Computed values

We ran WC on cubic lead titanate (Pm-3m, No. 221) (constrained to the PbHfO3 lattice) and found that its calculated smallest direct gap is 1.760 eV. We ran DFT (PBE) on 8H-silicon carbide (P63mc, No. 186) and found that its volume is 11 Å³ per atom. Experimentally, SiC (P63mc) has a volume of 10.34 Å³/atom (8-layer polytype, diffraction). When cubic ZnAl (Pm-3m, No. 221) is calculated with r2SCAN meta-GGA, the density of states within about 0.2 eV of the Fermi level is 0.327 states/eV per atom and the mean Fermi velocity is 17.34 10⁵ m/s. When tetragonal Sr2VPtO6 (P4/mmm, No. 123) is calculated with DFT-LDA (remark: doubtful: it includes the strain energy of another functional's geometry), the formation energy is -2.4 eV per atom. When orthorhombic Hf2ZrTiO8 (Pmm2, No. 25) is calculated with r2SCAN meta-GGA (remark: doubtful: it includes the strain energy of another functional's geometry), the formation energy is -3.6 eV per atom. We ran DFT (PBE) on tetragonal InAlSb2 (P-4m2, No. 115) (remark: without LO-TO splitting) and found that its highest zone-center phonon is 301 cm⁻¹. We ran PBE+D3(BJ) on orthorhombic WMo3S8 (Imm2, No. 44) (+5.4% [100]/[001] shear strain) and found that its hole mass (harmonic mean over directions) is 0.694 m_e, its energy relative to the unstrained cell is 14.35 meV/atom and its shear stress is 4.897 GPa. We ran DFT-LDA on CaPbTe2 (P4/mmm) and found that its hole mass (harmonic mean over directions) is 0.103 m_e. We ran DFT (PBE) on tetragonal silica (P41212, No. 92) (at p = 5 GPa) and found that its volume is 12 Å³ per atom. In the lab, SiO2 (P41212) at ambient pressure shows a volume of 14.36 Å³/atom (301 K, diffraction). We ran PET-OMat-S (machine-learned potential) on monoclinic CoNiGeSi (P21, No. 4) ((001) plane strained biaxially by +2%) and found that its volume is 12 Å³ per atom. We ran EAM (force field) on AuCu I ((001) plane strained biaxially by +1%) (remark: without LO-TO splitting) and found that its highest zone-center phonon is 213 cm⁻¹. We ran DFT (PBEsol) on hexagonal tantalum carbide (P-6m2, No. 187) (constrained to the TaN lattice) (remark: without LO-TO splitting) and found that its highest zone-center phonon is 599 cm⁻¹. When rhombohedral NbTi3C4 (R-3m, No. 166) ((0001) plane strained biaxially by -1%) is calculated with DFT-LDA, the density of states within about 0.2 eV of the Fermi level is 0.249 states/eV per atom, the energy relative to the unstrained cell is 3.943 meV/atom and the mean in-plane stress, positive in tension is -6.272 GPa. We ran DFT (PBE) on hexagonal Mo3InSe3 (P63/m, No. 176) (+3% strain along [11-20], no Poisson relaxation) and found that its energy relative to the unstrained cell is 1.540 meV/atom and its uniaxial stress, positive in tension is 0.826 GPa. We ran PET-MAD-S 1.6 (machine-learned potential) on tetragonal lithium tantalate (P4/mbm, No. 127) and found that its volume is 11 Å³ per atom. In the lab, LiTaO3 (R3c) shows a volume of 10.57 Å³/atom (293 K, diffraction). We ran PET-MAD-S 1.6 (machine-learned potential) on Ni6SbTe2 (I4mm) (-1% biaxial strain in the (110) plane) and found that its energy relative to the unstrained cell is 1.349 meV/atom and its mean in-plane stress, positive in tension is -1.439 GPa. When monoclinic Ge8S3Se2Te3 (C2/m, No. 12) (at p = 1.5 GPa) is calculated with r2SCAN meta-GGA, the longest distance from Te to its first shell of neighbours is 3.010 Å and the change in volume is -4.572 %. When Pb2ZrTiO6 (P4mm) is calculated with DFT (PBEsol), the static dielectric constant is 128. Experiment gives PbZr0.5Ti0.5O3 (tetragonal perovskite, mainly c-axis oriented, slight rhombohedral content, P4mm) a static permittivity of 250 (film, along c, 300 K, LCR meter). We ran DFT (PBE) on a 2D sheet of As2SeTe2 (constrained to the Sb2SeTe2 lattice) and found that its calculated band gap is 0.2 eV. When KSrCO3F (P-6m2) (+4.5% uniaxial strain along [0001]) is calculated with DFT (PBEsol), the lowest optical phonon at the zone centre (negative if imaginary) is 62.13 cm⁻¹, the mean electronic relative permittivity is 2.340, the long-wavelength refractive index (mean over directions) is 1.530 and the birefringence (extraordinary less ordinary index) is -0.123. Experiment gives unstrained KSrCO3F (P-6m2) a size of the birefringence of 0.1049 (at 1064 nm, refractive indices measured at five wavelengths). When rhombohedral aluminum carbide (R-3m, No. 166) ([0001] axis strained uniaxially by -1%) is calculated with DFT (PBE), the volume is 12 Å³ per atom. As measured, unstrained Al4C3 (R-3m) has a volume of 11.42 Å³/atom (diffraction). When trigonal Rh3Co7 (P3m1, No. 156) is calculated with DFT (PBEsol), the magnetic moment is 1.2 μB per atom. When tetragonal magnesium chromate (I41/amd, No. 141) is calculated with HSE06 hybrid DFT, the calculated smallest direct gap is 3.165 eV. We ran MACE-MPA-0+D3(BJ) (machine-learned potential) on trigonal MgZn3S4 (P3m1, No. 156) ((0001) plane strained biaxially by +2%) and found that its lowest optical phonon at the zone centre (negative if imaginary) is 51.54 cm⁻¹.